r2SCAN predicts that Lu incorporated on the Pt sublattice (next to 10 Pt and 2 Ti) in TiPt8 [#139] (1 in 24) has a lattice constant a of 8.386 Å, a lattice constant c of 3.945 Å, a mean distance from the doped site to its 12 nearest neighbours of 2.808 Å and a change in volume per atom of 1.702 %. r2SCAN gives Mg incorporated on the Nb sublattice (site 2 of 2) in 1T''-NbTe2 (1 in 9) a lattice constant a of 15.02 Å, a lattice constant b of 3.747 Å, a lattice constant c of 9.542 Å, a mean distance from the doped site to its 6 nearest neighbours of 2.869 Å and a change in volume per atom of 1.346 %. r2SCAN predicts that Sr3Ga3Ge2TaO14 [#150] has a lattice constant a of 8.397 Å and a lattice constant c of 5.117 Å. r2SCAN predicts that Te incorporated on the P sublattice in CaIrNiP2 [#119] (1 in 10) has a lattice constant a of 4.111 Å, a lattice constant c of 9.618 Å, a mean distance from the doped site to its 5 nearest neighbours of 2.764 Å and a change in volume per atom of 7.901 %. r²SCAN+D3(BJ) predicts that Bi incorporated on the Hf sublattice (site 1 of 2) in TiHf2TaSe8 [#10] (1 in 4) has a lattice constant a of 6.402 Å, a lattice constant b of 3.693 Å, a lattice constant c of 12.25 Å, a mean distance from the doped site to its 6 nearest neighbours of 2.793 Å and a change in volume per atom of 2.272 %. PBEsol predicts that Mg3MnN3 [P3] has a lattice constant a of 6.718 Å and a lattice constant c of 4.331 Å. r2SCAN gives Ru incorporated on the Ir sublattice (site 2 of 3) in Y2FeIr4P3 [#21] (1 in 12) a lattice constant a of 5.720 Å, a lattice constant b of 5.720 Å, a lattice constant c of 9.800 Å, a mean distance from the doped site to its 4 nearest neighbours of 2.387 Å and a change in volume per atom of -0.121 %. PBEsol gives KScIn2Br6 [#146] a lattice constant a of 7.856 Å and a lattice constant c of 19.50 Å. r2SCAN predicts that ZrAuZn2 [#216] has a lattice constant a of 6.470 Å. r²SCAN+D3(BJ) gives In incorporated on the vanadium sublattice in WVS2Te2 [#187] (1 in 4) a lattice constant a of 3.452 Å, a lattice constant c of 12.54 Å, a mean distance from the doped site to its 6 nearest neighbours of 2.609 Å and a change in volume per atom of 1.598 %. HSE06 gives Pb incorporated on the Si sublattice in 2H-SiC [#186] (4.17% Pb) a lattice constant a of 3.095 Å, a lattice constant c of 5.080 Å, a mean distance from the doped site to its 4 nearest neighbours of 2.151 Å and a change in volume per atom of 2.462 %. r2SCAN predicts that Hf incorporated on the Ta sublattice (site 3 of 4) in Ta4V2C3 [#156] (1 in 16) has a lattice constant a of 3.055 Å, a lattice constant c of 14.41 Å, a mean distance from the doped site to its 3 nearest neighbours of 2.232 Å and a change in volume per atom of 0.658 %. r2SCAN gives P substituting for N (4-fold site) in LaZrTaN3 [P21/m] (1 in 12) a lattice constant a of 5.887 Å, a lattice constant b of 3.374 Å, a lattice constant c of 8.667 Å, a mean distance from the doped site to its 4 nearest neighbours of 2.469 Å and a change in volume per atom of 4.426 %. r2SCAN predicts that Co2MoSi3 [#160] has a lattice constant a of 3.811 Å and a lattice constant c of 19.00 Å. HSE06 gives Bi incorporated on the Si sublattice in BaSi2TeO8 [#12] (1 in 6) a lattice constant a of 8.217 Å, a lattice constant b of 5.309 Å, a lattice constant c of 8.143 Å, a mean distance from the doped site to its 4 nearest neighbours of 2.089 Å and a change in volume per atom of 3.685 %. r2SCAN gives Li incorporated on the In sublattice in WZ InAs (1 in 18) a lattice constant a of 4.283 Å, a lattice constant c of 7.090 Å, a mean distance from the doped site to its 4 nearest neighbours of 2.523 Å and a change in volume per atom of -1.110 %. HSE06 gives P incorporated on the N sublattice in Sr2TaNO3 [#63] (16.7% P) a lattice constant a of 12.30 Å, a lattice constant b of 5.966 Å, a lattice constant c of 5.887 Å, a mean distance from the doped site to its 2 nearest neighbours of 2.319 Å and a change in volume per atom of 4.846 %. r2SCAN predicts that Ta5CrC6 [#2] has a lattice constant a of 3.143 Å, a lattice constant b of 6.246 Å and a lattice constant c of 6.999 Å. r2SCAN predicts that Zr incorporated on the vanadium sublattice in V2Ru3 [#139] (1 in 10) has a lattice constant a of 3.016 Å, a lattice constant c of 15.28 Å, a mean distance from the doped site to its 8 nearest neighbours of 2.675 Å and a change in volume per atom of 2.333 %. r2SCAN predicts that HfCu4Al [#216] has a lattice constant a of 6.882 Å. r2SCAN predicts that Al substituting for Pt in PtAg3 [Pm-3m] (1 in 8) has a lattice constant a of 4.049 Å, a mean distance from the doped site to its 12 nearest neighbours of 2.855 Å and a change in volume per atom of -0.171 %. r2SCAN gives Se incorporated on the O sublattice in ZnO [#216] (1 in 16) a lattice constant a of 4.615 Å, a mean distance from the doped site to its 4 nearest neighbours of 2.344 Å and a change in volume per atom of 4.144 %. r2SCAN predicts that YTi2S4I [#123] has a lattice constant a of 4.691 Å, a lattice constant c of 9.372 Å, a density of 3.541 g/cm³, a mean distance to the nearest neighbour of 2.474 Å and a shortest distance between two atoms of 2.361 Å. Measurements on K2NaAg3C6N6 (P-31m) find a = 7.051, c = 8.577 Å (diffraction). PBEsol predicts that K2NaAg3C6N6 [#162] has a lattice constant a of 6.850 Å and a lattice constant c of 8.656 Å.